Computed values

We ran PBE+U on PbAlGd (Cmcm) and found that its magnetization M is 0.00 μ_B/atom.
When Zn3CdMg2O6 (Pmmm) (-1.6% biaxial strain parallel to (001)) is calculated with r2SCAN meta-GGA, the strain-induced change in total energy is 5.691 meV atom⁻¹ and the average in-plane stress (tensile positive) is -5.491 GPa.
When ScAgSe2 (R3m) is calculated with DFT (PBEsol), the average electron effective mass is 0.61 m0.
When ZrSi2N4 (P21/m) is calculated with DFT (PBEsol), the mean atomic volume is 12.4 Å³/atom.
When Al7GaAs8 (P-4m2) (+3% biaxial strain parallel to (001)) is calculated with DFT-LDA, the computed minimum direct band gap is 1.131 eV.
When NiCu2O3 (P42/mmc) is calculated with MS2 (remark: doubtful: it includes the strain energy of another functional's geometry), the heat of formation is -0.77 eV atom⁻¹.
When AgAl7 (Pmmm) (on the lattice of CuAl7) is calculated with DFT-LDA, the DOS near EF (about ±0.2 eV) is 0.400 states/eV per atom.
We ran DFT (PBEsol) on Co9MoTaTi (P4mm) and found that its mean atomic volume is 11.2 Å³/atom.
We ran DFT (PBE) on HZO (HfZrO4) (C2/m) (+1% biaxial strain parallel to (010)) and found that its average electron effective mass is 0.90 m0.
We ran PET-OMat-S+D3(BJ) (machine-learned potential) on WMoS2Se2 (P-6m2) (-1.5% biaxial strain in the (0001) plane) (remark: without LO-TO splitting) and found that its maximum zone-center phonon frequency (no LO-TO splitting) is 458 1/cm.
We ran DFT (PBEsol) on AuPd (R-3m) (+1.2% biaxial strain parallel to (10-10)) and found that its DOS near EF (about ±0.2 eV) is 0.650 states/eV per atom, its mean Fermi speed is 5.107 10⁵ m/s, its strain-induced change in total energy is 2.608 meV atom⁻¹ and its average in-plane stress (tensile positive) is 2.450 GPa.
When CaRbBr2I (Pmma) (uniaxial strain ∥ [001]: +1.2%) is calculated with DFT (PBE), the mean atomic volume is 41.2 Å³/atom.
We ran DFT-LDA on Zn5CdSe6 (P3m1) and found that its mean atomic volume is 22.4 Å³/atom.
When MnFe2Co (Cmmm) (+4.5% biaxial strain in the (100) plane) is calculated with SCAN, the magnetization M is 2.18 μ_B/atom.
When α-tin selenide (Pnma) is calculated with r²SCAN+rVV10, the lowest zone-centre optic mode frequency (negative when imaginary) is 33.69 1/cm.
When CoFeLu2C2 (Pmmm) (+2.4% equibiaxial strain in (100), other strain components zero) is calculated with DFT (PBEsol), the spin polarization P close to the Fermi level is -30.67 %, the maximum local spin moment is 1.270 μB and the average in-plane stress (tensile positive) is 8.285 GPa.
When Al3GaIn2N6 (Cm) (uniaxial strain ∥ [100]: +2.4%) is calculated with PET-MAD-S 1.6+D3(BJ) (machine-learned potential), the strain-induced change in total energy is 5.413 meV atom⁻¹ and the uniaxial stress (tension positive) is 5.978 GPa.
When Co2Cu (I4/mmm) is calculated with EAM (force field) (remark: without LO-TO splitting), the maximum zone-center phonon frequency (no LO-TO splitting) is 267 1/cm.
When cubic aluminum fluoride is calculated with r²SCAN+SOC, the bulk modulus K is 141 GPa. When AlF3 (R-3c) is measured, the bulk modulus is 53.06 GPa (powder, 295 K, diamond-anvil X-ray diffraction).
When HfZr3O8 (I-42m) (at 6 GPa) is calculated with DFT (PBEsol) (remark: without LO-TO splitting), the maximum zone-center phonon frequency (no LO-TO splitting) is 703 1/cm.
When Pb2Ir3Se2 (R-3m) is calculated with WC, the computed E_gap is 0.00 eV.
We ran DFT (PBE) on Cu3Co (Pmmm) and found that its mean atomic volume is 11.7 Å³/atom.
When BiLiI4 (Imma) (+1% biaxial strain parallel to (001)) is calculated with DFT (PBE) (remark: doubtful), the orientationally averaged effective hole mass (harmonic average) is 1.751 m0.
We ran PET-OMat-S (machine-learned potential) on Cd3Hg3S5Te (P3m1) and found that its VRH shear modulus G is 15.35 GPa, its VRH Young's modulus is 41.51 GPa, its elastic stiffness coefficient c11 is 66.67 GPa, its elastic stiffness coefficient c12 is 38.25 GPa, its elastic stiffness coefficient c13 is 32.76 GPa and its elastic stiffness coefficient c33 is 79.69 GPa.